1. ZnBeSe2 [R3m], +1.5% biaxial strain in the (0001) plane, other dimensions held: DFT (r2SCAN) calculated direct band gap 2.892 eV
2. ordered Sc0.5Ga0.5N [P3m1]: hybrid DFT (HSE06) calculated direct band gap 3.614 eV
3. Ga3P2Sb [I-4m2]: DFT (PBEsol) calculated direct band gap 0.436 eV; vs measured: Ga3P2Sb (alloy, F-43m): band gap 1.7 eV (film, spectroscopic ellipsometry)
4. KNa2CuO2 [I4mm]: GW (G0W0 from PBE) calculated direct band gap 3.771 eV